DFT results

When ordered SnPbSTe₀.₅Se₀.₅ (Pm) is calculated with r²SCAN+rVV10, the lowest zone-center optical phonon frequency (negative if imaginary) is 26.34 cm⁻¹. We ran LDA on 2H-SnS₂ (+0.75% [0001]/[112̄0] shear strain) (remark: doubtful: it relaxed to a cell whose proportions differ from the given one's by over 8%) and found that its lowest zone-center optical phonon frequency (negative if imaginary) is 206.7 cm⁻¹. We ran PET-OMat-S (machine-learned potential) on MnCoNiMg (F-43m) and found that its lowest zone-center optical phonon frequency (negative if imaginary) is 194.1 cm⁻¹. We ran PBEsol on AuAl (P-6m2) and found that its lowest zone-center optical phonon frequency (negative if imaginary) is 189.9 cm⁻¹. In experiments on unstrained SnS (Pnma), the thermal conductivity is 2.42 W/(m K) (single crystal, 300 K, light flash and DSC). We ran PBEsol on α-SnS (Pnma) (biaxial ε∥ = +1.2%, (010) plane) (remark: doubtful: it relaxed to a cell whose proportions differ from the given one's by over 8%) and found that its lowest zone-center optical phonon frequency (negative if imaginary) is 37.06 cm⁻¹, its direction-averaged lattice contribution to the thermal conductivity at 300 K is 1.972 W/m-K and its direction-averaged lattice contribution to the thermal conductivity at 300 K with every element isotopically pure is 2.008 W/m-K. When ordered Ba₀.₅Sr₀.₅Al₂S₂Se₂ (C222) (at 4 GPa) is calculated with PBEsol, the lowest zone-center optical phonon frequency (negative if imaginary) is 27.21 cm⁻¹. When HfNb5Pd2 (Immm) is calculated with r²SCAN, the lowest zone-center optical phonon frequency (negative if imaginary) is 64.93 cm⁻¹. When unstrained MgAl2O4 (Fd-3m) is measured, the electronic permittivity is 2.96 (square of refractive index). When unstrained MgAl2O4 (spinel, Fd-3m) is measured, the refractive index is 1.723 (at 589 nm). We ran r²SCAN on MgAl2O4 spinel (Fd-3m) (+2% uniaxial strain along [110]) and found that its lowest zone-center optical phonon frequency (negative if imaginary) is 259.0 cm⁻¹, its ⟨ε∞⟩ is 2.910 and its directionally averaged long-wavelength refractive index is 1.706. When Rh4 Ru1 Ti5 (P4/mmm) is calculated with PBEsol, the lowest zone-center optical phonon frequency (negative if imaginary) is 60.79 cm⁻¹. We ran HSE06 on Ge2 O7 Sc1 Y1 (C2) and found that its lowest zone-center optical phonon frequency (negative if imaginary) is 98.54 cm⁻¹. We ran MACE-MPA-0 (machine-learned potential) on HfZrV10 (C2/m) and found that its lowest zone-center optical phonon frequency (negative if imaginary) is 78.73 cm⁻¹. When ordered K₀.₅Na₀.₅CaBr₃ (R3) (lattice fixed to that of KNaSr₂Br₆) is calculated with PBEsol, the lowest zone-center optical phonon frequency (negative if imaginary) is 38.37 cm⁻¹. When S2 Te1 Zn3 (Imm2) is calculated with r²SCAN, the lowest zone-center optical phonon frequency (negative if imaginary) is 67.89 cm⁻¹, the direction-averaged lattice contribution to the thermal conductivity at 300 K is 16.29 W/m-K and the direction-averaged lattice contribution to the thermal conductivity at 300 K with every element isotopically pure is 17.53 W/m-K. When As1 In2 N1 (P4/mmm) (at 2 GPa) is calculated with HSE06, the lowest zone-center optical phonon frequency (negative if imaginary) is -194.6 cm⁻¹. In the lab, BaTiO3 (P4mm) shows an electronic permittivity of 5.8 (from n squared) and a size of the birefringence of 0.056 (single crystal, at 546 nm, 298 K). In the lab, BaTiO3 (perovskite) shows a refractive index of 2.4 (optical). When rhombohedral BaTiO₃ is calculated with r²SCAN, the lowest zone-center optical phonon frequency (negative if imaginary) is 170.6 cm⁻¹, the ⟨ε∞⟩ is 5.246, the directionally averaged long-wavelength refractive index is 2.290 and the extraordinary minus ordinary refractive index is -0.110. When HfScB4 (P6/mmm) is calculated with PET-OMAD-S (machine-learned potential), the lowest zone-center optical phonon frequency (negative if imaginary) is 210.1 cm⁻¹. We ran r²SCAN on Ge1 Mo1 Si1 (P3₂12) (biaxial ε∥ = +0.75%, (0001) plane) and found that its lowest zone-center optical phonon frequency (negative if imaginary) is 152.1 cm⁻¹. Experimentally, In0.5Al0.5P (alloy, F-43m) has a refractive index of 2.9251 (film, at 1735.21 nm, spectroscopic ellipsometry at 1.735 µm). We ran r²SCAN on ordered In₀.₅Al₀.₅P (R3m) (biaxial ε∥ = +1%, (112̄0) plane) and found that its lowest zone-center optical phonon frequency (negative if imaginary) is 50.00 cm⁻¹, its ⟨ε∞⟩ is 8.374 and its directionally averaged long-wavelength refractive index is 2.894. When Bi1 Li2 P1 Sr2 (P6̄m2) is calculated with PBEsol, the lowest zone-center optical phonon frequency (negative if imaginary) is 64.33 cm⁻¹. When Br2 Nb1 S2 (P1̄) is calculated with HSE06+D3(BJ), the lowest zone-center optical phonon frequency (negative if imaginary) is 76.60 cm⁻¹. When Au1 Pt1 Rh1 Ti1 (Pmmm) is calculated with PET-OMAD-S (machine-learned potential), the lowest zone-center optical phonon frequency (negative if imaginary) is 98.24 cm⁻¹. We ran r²SCAN on As1 Au1 Sr1 (P6̄m2) and found that its lowest zone-center optical phonon frequency (negative if imaginary) is 60.00 cm⁻¹. When ordered Ga₀.₅Al₀.₅P₀.₅Sb₀.₅ (P4̄m2) is calculated with r²SCAN, the lowest zone-center optical phonon frequency (negative if imaginary) is 58.41 cm⁻¹, the direction-averaged lattice contribution to the thermal conductivity at 300 K is 25.85 W/m-K, the 300 K lattice thermal conductivity (LTC) transverse to the c axis is 29.63 W/m-K, the c-axis lattice thermal conductivity at 300 K is 18.29 W/m-K and the direction-averaged lattice contribution to the thermal conductivity at 300 K with every element isotopically pure is 26.60 W/m-K. When Br1 Cl1 H2 O2 Pb2 (P3m1) is calculated with PBEsol, the lowest zone-center optical phonon frequency (negative if imaginary) is 29.47 cm⁻¹, the ⟨ε∞⟩ is 4.792, the directionally averaged long-wavelength refractive index is 2.189 and the extraordinary minus ordinary refractive index is 0.095. We ran LDA on Cd1 P1 Rb1 (P6₃/mmc) and found that its lowest zone-center optical phonon frequency (negative if imaginary) is 47.76 cm⁻¹. We ran PBEsol on As5 Ga6 In1 Sb2 (Imm2) (at 3 GPa) and found that its lowest zone-center optical phonon frequency (negative if imaginary) is 24.21 cm⁻¹. When Bi2O2ClI (P4mm) is calculated with r²SCAN, the lowest zone-center optical phonon frequency (negative if imaginary) is 45.76 cm⁻¹, the direction-averaged lattice contribution to the thermal conductivity at 300 K is 2.034 W/m-K, the 300 K lattice thermal conductivity (LTC) transverse to the c axis is 2.866 W/m-K, the c-axis lattice thermal conductivity at 300 K is 0.370 W/m-K and the direction-averaged lattice contribution to the thermal conductivity at 300 K with every element isotopically pure is 2.037 W/m-K. We ran PBEsol on I1 Li1 Mn2 O6 (R3) and found that its lowest zone-center optical phonon frequency (negative if imaginary) is 147.4 cm⁻¹. When Ba2SmZrO6 (C2/m) is calculated with PBEsol, the lowest zone-center optical phonon frequency (negative if imaginary) is 51.78 cm⁻¹. We ran EAM (force field) on FePtNi10 (C2/m) (-2.4% uniaxial strain along [010], other dimensions held) and found that its lowest zone-center optical phonon frequency (negative if imaginary) is 82.88 cm⁻¹. We ran r²SCAN on Rb2SeBr4 (I4/mmm) (+2% biaxial strain in the (110) plane) and found that its lowest zone-center optical phonon frequency (negative if imaginary) is 27.49 cm⁻¹, its ⟨ε∞⟩ is 3.129 and its directionally averaged long-wavelength refractive index is 1.769. We ran rVV10 on S1 Se2 Sn3 Te3 (P3m1) (lattice fixed to that of Pt₃SSe₂Te₃) and found that its lowest zone-center optical phonon frequency (negative if imaginary) is 36.33 cm⁻¹.